{"formula": "TiHfCSi", "sg": "Pmn2_1, No. 31", "case": "+2.4% biaxial strain in the (001) plane", "xc": "PET-OMAD-S (machine-learned potential)", "strain energy Es [meV atom⁻¹]": 18.66, "avg. in-plane stress (+ = tension) [GPa]": 9.058}
{"formula": "zinc-blende ZnS", "sg": "F-43m", "case": "at 4 GPa", "experiment": "ZnS (F-43m) at ambient pressure: volume = 19.09 Å³/atom (diffraction)", "xc": "MACE-MPA-0 (machine-learned potential)", "cell volume per atom [Å^3/atom]": 19.2}
{"formula": "In4Ga3N7", "sg": "R3m", "xc": "PET-OMat-S (machine-learned potential)", "softest optical mode frequency at q = 0 (negative if unstable) [cm-1]": 43.72}
{"formula": "NiPtGeSi", "sg": "Pmn2_1, No. 31", "xc": "DFT-LDA", "N(EF) [states/eV per atom]": 0.311}
{"formula": "C15 Al2Sc", "sg": "Fd-3m, No. 227", "case": "+4.5% biaxial strain in the (001) plane, other dimensions held", "xc": "DFT (PBEsol)", "electronic density of states near the Fermi level (within about 0.2 eV) [states/eV per atom]": 0.643, "strain energy Es [meV atom⁻¹]": 47.27, "avg. in-plane stress (+ = tension) [GPa]": 8.463}
{"formula": "Al8P3As5", "sg": "Pm, No. 6", "xc": "DFT (PBEsol)", "direction-averaged hole mass mh (harmonic mean) [m_e]": 0.285, "GH [GPa]": 41.67, "VRH-averaged elastic modulus E [GPa]": 106.0, "Poisson's ratio (Hill)": 0.272, "calculated Vickers hardness (empirical relation) [GPa]": 6.292}
{"formula": "MgZn5O6", "sg": "P3m1", "case": "+2% biaxial strain in the (0001) plane", "xc": "rigid-ion Morse (force field)", "strain energy Es [meV atom⁻¹]": 4.490, "avg. in-plane stress (+ = tension) [GPa]": 2.821}
{"formula": "TaPb2RuO6", "sg": "Fm-3m, No. 225", "case": "-3% biaxial strain in the (111) plane, other dimensions held", "xc": "DFT (PBE)", "mean nearest-neighbour distance [angstrom]": 2.131, "minimum first-shell coordination distance d_min of Pb [angstrom]": 2.767, "first-shell Pb bond distance (max.) [angstrom]": 2.841}